First-principles data

a cubic Cu3Si(111) slab in Pm-3m, no. 221 (10.4 Å thick) was studied in GGA-PBEsol, where its surface energy σ equals 1.31 J/m^2.
Within HSE, orthorhombic AuCuRb2IBr5 in Fmm2, no. 42 is found to have an average volume per atom of 34.8 Å3/atom.
hexagonal VTi2C in P63/mmc, no. 194 was studied in DFT-LDA (remark: doubtful: the cell's symmetry or starting geometry may have kept it from a lower structure), where its D(E) averaged from about 0.4 eV below to about 0.4 eV above E_F equals 1.052 states/eV per atom.
tetragonal CuNi4 in I4/mmm, no. 139 was studied in GGA-PBEsol, where its bulk modulus K equals 217 GPa.
Within HSE, a neutral I antisite on the Br site in orthorhombic Li2H4O2BrI in Pmm2, no. 25 (40-atom supercell, elemental reference states) is found to have a formation energy of 0.57 eV.
tetragonal Y2Sb in I4/mmm, no. 139 was studied in HSE, where its calculated energy gap equals 0.00 eV.
The (11-20) surface of AuSn2Bi in R3m (6.4 Å film) was studied in r²SCAN, where its surface energy σ equals 0.42 J/m^2.
orthorhombic Nb2MgS4 in Pnnm, no. 58 was studied in GGA-PBEsol, where its bulk modulus K equals 92 GPa.
cubic Hg3Te2Cl2 in I213, no. 199 was studied in HSE, where its calculated width of the largest electronic gap close to E_F equals 2.898 eV and its calculated energy gap between occupied and unoccupied states equals 2.898 eV. Measurements on it find a band gap of 2.6 eV.
Within r²SCAN, tetragonal Rh2Ir in I41/amd, no. 141 is found to have a calculated energy gap of 0.00 eV.
a tetragonal RuNiBaGe2(100) slab in I-4m2, no. 119 (8.1 Å thick) was studied in DFT-LDA, where its work function φ equals 3.30 eV.
Within HSE, a neutral Sr vacancy in tetragonal GaPt2SrGe in P4/nmm, no. 129 (calculated in a cell of 30 atoms) is found to have a D(E) averaged from about 0.4 eV below to about 0.4 eV above E_F of 0.464 states/eV per atom.